[r2SCAN] Sc5Pt3 in P6_3/mcm: volume per atom = 19.4 A^3/atom
[r2SCAN] CsRbO in Pmn2_1: volume per atom = 28.9 A^3/atom
[r2SCAN] YRh3Si2 in P6/mmm: volume per atom = 15.9 A^3/atom
[r²SCAN+D4] CNCl3 in Pnma: volume per atom = 24.3 A^3/atom
[r2SCAN] Tl4Mo3Se3 in P6_3/m: volume per atom = 26.4 A^3/atom
[PBEsol] Ti5VSb2 in P-4m2: volume per atom = 16.6 A^3/atom
[PBE] Sc2Hf5O13 in P1: volume per atom = 13.7 A^3/atom
[r2SCAN] Ni2PtZnAl2 in P-3m1, spin-unpolarized: volume per atom = 12.6 A^3/atom
[r²SCAN+rVV10] KGdPdO3 in C2/m: volume per atom = 14.8 A^3/atom [lab value: volume 15.04 Å³/atom (294 K, diffraction)]
[r2SCAN] AcAuSn in P6_3mc: volume per atom = 29.0 A^3/atom
[r²SCAN+U] FeCr2O7 in P1: volume per atom = 14.9 A^3/atom
[PBE] HfTa2VO6 in P-1: volume per atom = 13.6 A^3/atom